DFT results

At the PBEsol level, Os2Si3 (Pbcn) shows a cell parameter a of 11.15 Å, a b of 8.971 Å and a unit cell dimension c of 5.582 Å. Experiment gives it a = 11.094, b = 8.927, c = 5.551 Å (diffraction, on the paper's own axes).
At the LDA level, a two-dimensional crystal of HfS₃ (No. 11) (3 layers) shows an ionization potential of 6.04 eV.
According to r2SCAN, the (111) face of CeB₆ (No. 221) (7.1 Å film) has a largest local magnetic moment (spin contribution) of 0.893 μB.
At the SevenNet-l3i5 (machine-learned potential) level, Hf₂ZrSnO₈ (No. 121) shows a volume per atom of 11.6 Å^3/atom.
At the PBEsol level, the (110) surface of rutile GeO2 (P42/mnm) (6.3 Å film) shows an ionization potential of 7.98 eV.
At the MACE-MPA-0 (machine-learned potential) level, MgPtO₂ (No. 166) shows a bulk modulus B0 of 115 GPa.
According to HSE06@PBE, a two-dimensional crystal of Cd₂HgCl₆ (No. 12) (2 layers) has a theoretical band gap of 4.03 eV.
According to PBE, TiReSi (No. 189) has a cell parameter a of 6.811 Å, a unit cell dimension c of 3.243 Å, a ρ of 10.02 g cm⁻³, a ⟨dNN⟩ of 2.516 Å and a shortest interatomic contact of 2.414 Å. As measured, it has a = 6.787, c = 3.223 Å.
According to PBEsol, Zn_Cu in Cs₂AuCuO₂ (No. 12) (1 in 6) has a cell parameter a of 10.71 Å, a b of 5.832 Å, a unit cell dimension c of 5.327 Å, a ⟨d⟩ from the doped site to its 2 NNs of 1.820 Å and a per-atom volume change ΔV/V0 of 0.847 %.
At the PBE level, 4H-Ge (P63/mmc) shows a cell parameter a of 4.076 Å and a unit cell dimension c of 13.33 Å. Experiment gives it a = 3.99, c = 13.107 Å (4-layer polytype, powder X-ray diffraction refinement).
According to SevenNet-0+D3(BJ) (machine-learned potential), neutral Hᵢ in cotunnite-type CaH₂ (No. 62) (24-atom cell, Ca-rich) has an E_f of 1.90 eV.
According to PBEsol, neutral V_Co in Na₂MnCoAs₂ (No. 115) (24-atom cell) (remark: doubtful) has a mean radial shift ⟨Δr⟩ of the defect's first neighbours (negative if inward) of 0.010 Å and a displacement d_max of the most displaced host atom of 0.066 Å.